DFT-PBEsol run on AgCu5 in P-62m, no. 189 finished: formation energy = 0.07 eV/atom
PET-MAD-S 1.6 (machine-learned potential) run on HfZn3AlGa2 in C2/c, no. 15 finished: formation energy = -0.17 eV/atom
DFT (r2SCAN) run on NiCu6 in R-3m, no. 166 finished: formation energy = 0.05 eV/atom
vdW-DF run on Ti3Ru2Cu in P4/mmm (remark: doubtful: it includes the strain energy of another functional's geometry) finished: formation energy = -0.51 eV/atom
SevenNet-l3i5 (machine-learned potential) run on PtAg2CuSn2 in Immm, no. 71 finished: formation energy = -0.08 eV/atom
r²SCAN+D3(BJ) run on HfMo2S8 in P-3m1, no. 164 finished: formation energy = -0.66 eV/atom
DFT (LDA) run on UAs in P63/mmc, no. 194 finished: formation energy = 0.10 eV/atom; vs experimental value: UAs (Fm-3m): formation enthalpy = -234.3 kJ/mol (298.15 K, National Bureau of Standards selected thermochemical value)
DFT (r2SCAN) run on MnCo3Pd in Imm2 (remark: doubtful: it includes the strain energy of another functional's geometry) finished: formation energy = 0.11 eV/atom
TPSS run on ordered Cd0.875Hg0.125S0.75Se0.25 in P3m1, no. 156 (remark: doubtful: it includes the strain energy of another functional's geometry) finished: formation energy = -0.55 eV/atom
RPA@r²SCAN run on RhAl2 in I4/mmm, no. 139 finished: formation energy = -0.79 eV/atom
r²SCAN+rVV10 run on MgCdCu3Sn in P63mc (remark: doubtful: it includes the strain energy of another functional's geometry) finished: formation energy = -0.05 eV/atom
PBEsol+D3(BJ) run on Ca2Sn in Pnma (remark: doubtful: it includes the strain energy of another functional's geometry) finished: formation energy = -0.73 eV/atom